Calculated properties

Compound; Symmetry; System; experimental value; Theory; Bulk modulus B [GPa]
ScN (scandium mononitride); Fm-3m; on the lattice of InN; ScN (Fm-3m): bulk modulus = 221 GPa (powder, synchrotron XRD in a diamond anvil cell to 53.9 GPa); PBEsol; 126
CSi3; P-4m2; -; -; PET-OMAD-S (machine-learned potential); 129
rock-salt titanium mononitride; -; -; bulk modulus = 277 GPa; r2SCAN; 300
matlockite-type bismuthyl iodide; -; -; -; PBE+D3(BJ); 35